Sr2NbO3N (space group Aem2, #39) was studied in r2SCANh, where its calculated band gap E_g equals 2.3 eV.
Zr3Pt (space group I-42m, #121) was studied in r2SCAN, where its incompressibility equals 128 GPa.
Cs13Fe4O17 (space group I4, #79) was studied in r2SCAN+U, where its maximum local moment m_max equals 2.28 μB, its magnetic polarization J equals 0.16 T, its absolute value of the spin polarization at E_F equals 100 % and its ferromagnetic stabilization energy relative to the lowest competing magnetic order equals 10 meV per magnetic atom.
IrGe (space group P63mc, #186) was studied in r2SCAN, where its V/N equals 16 A^3/atom. Experiment gives IrGe (Pnma) a volume of 15.37 Å³/atom (diffraction).
PaAl3 (space group P63/mmc, #194) was studied in r2SCAN, where its magnetic moment per atom equals 0.0 μ_B/atom.
Within r2SCAN, Ca2MgSi2O7 (space group C2/c, #15) is found to have a volumetric mass density of 3.19 g/cm^3, a formation energy with respect to competing phases of 84 meV per atom and an atomization energy per atom of 6.08 eV per atom. Experimentally, Ca2MgSi2O7 (åkermanite, P-421m) has a density of 2.94 g/cm³.
Within r2SCAN+rVV10, NaTaF4 (space group P21/c, #14) is found to have a volumetric mass density of 5.67 g/cm^3, a formation energy with respect to competing phases of 338 meV per atom and an atomization energy per atom of 5.04 eV per atom.
Within PBE, Ba2YSc3O8 (space group P4/mmm, #123) is found to have a formation energy per atom of -3.3 eV per atom.